DFT results

[GGA-PBEsol] orthorhombic Ir6Hf3In2Mg in Immm, orthorhombic: bulk modulus B0 = 215 GPa
[DFT-LDA] scheelite-type YAsO4 in I41/a: bulk modulus B0 = 172 GPa [lab value: bulk modulus 149 GPa (powder, 295 K, synchrotron XRD in a diamond-anvil cell)]
[vdW-DF-cx] cubic AlCaF6 in Fm-3m, cubic: bulk modulus B0 = 55 GPa
[HSE] cubic AlZnAuSc in F-43m, cubic: bulk modulus B0 = 107 GPa
[PET-MAD-S 1.6 (machine-learned potential)] Zr4Si3Ge in Pm: bulk modulus B0 = 124 GPa
[GGA-PBEsol] NiCoGe2Si2 in R3m: bulk modulus B0 = 151 GPa
[GGA-PBEsol] orthorhombic MoTaCN in Pmn21, orthorhombic: bulk modulus B0 = 359 GPa
[PET-OMat-S (machine-learned potential)] Cu3Sn2S2 in R-3m: bulk modulus B0 = 41 GPa
[PET-OMat-S (machine-learned potential)] orthorhombic Cu2Ca in Imma, orthorhombic: bulk modulus B0 = 57 GPa
[SevenNet-l3i5 (machine-learned potential)] rhombohedral AlCdSbSe in R3m, rhombohedral: bulk modulus B0 = 43 GPa
[Stillinger-Weber (force field)] rhombohedral Cd6S3Se2Te in R3m, rhombohedral: bulk modulus B0 = 55 GPa
[GGA-PBEsol] orthorhombic Ca5Se4Te in Immm, orthorhombic: bulk modulus B0 = 49 GPa
[PET-OMat-S (machine-learned potential)] cubic Si4GeSn3 in P-43m, cubic: bulk modulus B0 = 56 GPa
[PET-OMat-S (machine-learned potential)] cubic RhWTa2 in Fm-3m, cubic: bulk modulus B0 = 234 GPa
[GGA-PBEsol] monoclinic HgCdMgSe3 in Cm, monoclinic: bulk modulus B0 = 50 GPa
[GGA-PBEsol] orthorhombic PbGe5C2 in Pmm2, orthorhombic: bulk modulus B0 = 85 GPa
[GGA-PBEsol] LaYRu2Ge2Si4 in Amm2: bulk modulus B0 = 123 GPa
[GGA-PBEsol] orthorhombic PtBa2O4 in Cmmm, orthorhombic: bulk modulus B0 = 91 GPa
[PET-OMAD-S (machine-learned potential)] cubic Y4Se3S in Pm-3m, cubic: bulk modulus B0 = 83 GPa
[r²SCAN] half-Heusler SnIrTa: bulk modulus B0 = 199 GPa
[GGA-PBEsol] hexagonal AlAuHf in P63/mmc, hexagonal: bulk modulus B0 = 142 GPa
[HSE] hexagonal Ag2Hf in P6/mmm, hexagonal: bulk modulus B0 = 111 GPa
[GGA-PBEsol] tetragonal Al7P2As2Sb3 in I-4m2, tetragonal: bulk modulus B0 = 66 GPa
[SevenNet-l3i5 (machine-learned potential)] monoclinic Sc3Cd3As3SeS2 in Cm, monoclinic: bulk modulus B0 = 48 GPa